Q: What does PET-OMat-S (machine-learned potential) give for In₄N₂AsSb (P-4m2, tetragonal) (+0.5% axial strain in the [100] direction)?
A: The V/N is 24 A^3/atom.

Q: What does EAM (force field) give for NiPt (Pmmn, orthorhombic) (-1% axial strain in the [001] direction)?
A: The V/N is 13 A^3/atom.

Task: estimate the DFT (r2SCAN) result for ordered HgS₀.₆Se₀.₄ (Cm, monoclinic).
Answer: V/N 28 A^3/atom

Q: What does DFT (PBEsol) give for Ga₆InAs₆Sb (R3m, rhombohedral)?
A: The V/N is 24 A^3/atom.

Q: What does PET-MAD-S 1.6 (machine-learned potential) give for Ga₄CdSb₄Se (R3m, rhombohedral) (-0.8% (0001) biaxial strain)?
A: The V/N is 29 A^3/atom.

Task: estimate the DFT (PBEsol) result for Ta2W3Co4 (P-3m1).
Answer: V/N 14 A^3/atom

Q: What does N12 give for antiperovskite SnBa₃O (Pm-3m, cubic)?
A: The V/N is 32 A^3/atom.
Experiment gives it a volume of 32.34 Å³/atom (diffraction).

Q: What does r2SCAN+rVV10 give for SnTi₂S₄Te₂ (Cm, monoclinic)?
A: The V/N is 25 A^3/atom.